Simulation summary

When 1T-HfSe2 (P-3m1) (-1% biaxial strain in the (0001) plane) is calculated with PET-MAD-S 1.6+D3(BJ) (machine-learned potential) (remark: without LO-TO splitting), the top zone-centre optical mode is 237 cm-1.

When InGa2AlO6 (R3) is calculated with DFT (LDA), the average electron effective mass is 0.24 m0.

We ran DFT-PBEsol on Mg3ZnS4 (P4/mmm) (at 6 GPa) and found that its cell volume per atom is 15.9 Å³/atom.

When hexagonal ReTi3Se8 (P-6m2, hexagonal) (at 0.5 GPa) is calculated with vdW-DF, the N(E) within ~0.4 eV of E_F is 0.438 states/eV per atom.

When tetragonal CuGeO2 (P4mm, tetragonal) (at 1 GPa) is calculated with rev-vdW-DF2 (remark: doubtful: two programs disagree under rev-vdW-DF2), the Fermi-surface average of v_F is 4.140 10⁵ m/s.

When rock-salt silicon carbide (Fm-3m, cubic) is calculated with TPSS (remark: doubtful: it includes the strain energy of another functional's geometry), the formation energy is 0.33 eV per atom. Experimentally, SiC (phase not stated) has a formation enthalpy of -65.3 kJ/mol, or -0.338 eV/atom (298 K).

We ran rev-vdW-DF2 on VPtTe4 (P2/m) and found that its magnetic moment per atom is 0.26 μB per atom.

We ran PET-OMAD-S (machine-learned potential) on Ir11Ni (P-6m2) (at 6 GPa) and found that its cell volume per atom is 13.6 Å³/atom.

We ran SCAN on a 2D form of indium monosulfide (InS) and found that its VBM depth below vacuum is 6.62 eV.

When AlInB2Sb4 (P-4m2) (+1% biaxial strain in the (110) plane) is calculated with DFT-PBE, the relative change in the (110) interplanar spacing is -0.996 %.

We ran r²SCAN+D4 on tetragonal TlNaSe2 (I-4m2, tetragonal) and found that its formation energy is -0.34 eV per atom.

When tetragonal ordered PbS0.2Se0.8 (I4/mmm, tetragonal) (-1.5% biaxial strain in the (110) plane) is calculated with DFT-PBEsol, the relative change in the (110) interplanar spacing is 0.250 %.

When trigonal TiSi5C6 (P3m1, trigonal) is calculated with GW (G0W0@PBE), the theoretical min. direct gap is 2.142 eV.

We ran PET-OMat-S (machine-learned potential) on trigonal Si3P4 (P31c, trigonal) and found that its lowest optical phonon frequency at Γ (imaginary shown as negative) is 81.31 cm-1.

When cubic TiZrBa2O6 (Fm-3m, cubic) (+2% uniaxial strain along [001]) is calculated with hybrid DFT (HSE06), the theoretical band gap is 3.87 eV. Experiment gives unstrained TiZrBa2O6 (alloy, Pm-3m) a band gap of 3.3 eV (diffuse reflectance).

When trigonal SnEuN2 (P3m1, trigonal) (+1.6% biaxial strain in the (0001) plane, other dimensions held) is calculated with DFT-PBE (remark: doubtful: the average over energy may be far from the value at the Fermi level itself, and can even change the other way), the N(E) within ~0.2 eV of E_F is 1.137 states/eV per atom.

When cubic GaPtAg2 (F-43m, cubic) is calculated with DFT-PBE, the lowest optical phonon frequency at Γ (imaginary shown as negative) is 92.73 cm-1.

We ran RPBE on PbVN2 (R-3m) (remark: doubtful) and found that its N(E) within ~0.2 eV of E_F is 0.315 states/eV per atom.

We ran PBE+D3 on Cu3SbP2Cl2 (Fmm2) and found that its formation energy is -0.11 eV per atom.

We ran HSE06@PBE on tetragonal aluminum arsenate (AlAsO4) (I-4, tetragonal) (-1.6% biaxial strain in the (001) plane) and found that its theoretical band gap is 6.37 eV.

When Pb2GaSbO6 (P4/mmm) is calculated with PET-OMat-S (machine-learned potential), the G_Hill is 78.94 GPa, the Young's modulus (Voigt–Reuss–Hill average) is 200.1 GPa, the C11 is 270.5 GPa, the C12 is 92.80 GPa, the C13 is 87.26 GPa and the C33 is 220.0 GPa.

When trigonal GePbCSn (P3m1, trigonal) is calculated with r²SCAN+rVV10 (remark: doubtful: it includes the strain energy of another functional's geometry), the formation energy is 0.77 eV per atom.

When monoclinic Al2GaInSe6 (Pm, monoclinic) is calculated with MACE-MPA-0 (machine-learned potential), the cell volume per atom is 27.7 Å³/atom.

We ran DFT-PBEsol on hexagonal Y2Ca2CAs2 (P-6m2, hexagonal) and found that its cell volume per atom is 25.2 Å³/atom.

We ran rigid-ion Morse (force field) on orthorhombic Sn2GeSiO8 (Pmmm, orthorhombic) (remark: without LO-TO splitting) and found that its top zone-centre optical mode is 964 cm-1.

We ran DFT-PBE on tetragonal AlNaTe2 (I4/mcm, tetragonal) (-1.5% biaxial strain in the (001) plane, other dimensions held) and found that its orientationally averaged effective hole mass (harmonic average) is 0.722 m0, its energy relative to the unstrained structure is 2.195 meV per atom and its average in-plane normal stress (+ tensile, − compressive) is -0.808 GPa.

When monoclinic ordered Ge1.5Si1.5N4 (Pm, monoclinic) (+0.75% biaxial strain in the (001) plane) is calculated with DFT (r2SCAN), the average electron effective mass is 0.36 m0.

We ran EAM (force field) on tetragonal AlCoAg2 (P4/mmm, tetragonal) (at 6 GPa) and found that its cell volume per atom is 14.9 Å³/atom.

When cubic Al2CoIr (Fm-3m, cubic) is calculated with DFT-PBE, the formation energy is -0.78 eV per atom.

When monoclinic BiBa2SbS6 (C2/m, monoclinic) (+4.5% uniaxial strain along [100]) is calculated with SevenNet-0 (machine-learned potential), the cell volume per atom is 27.9 Å³/atom.

We ran PBEsol+U on manganese aluminate spinel (Fd-3m, cubic) and found that its theoretical band gap is 3.27 eV.

When trigonal ordered Hf0.5Zr0.5N (P-3m1, trigonal) (P-3m1 order with 12% unlike pairs) is calculated with DFT-PBE, the N(E) within ~0.4 eV of E_F is 0.266 states/eV per atom and the ΔE relative to the P3m1 configuration is 1.227 meV per atom.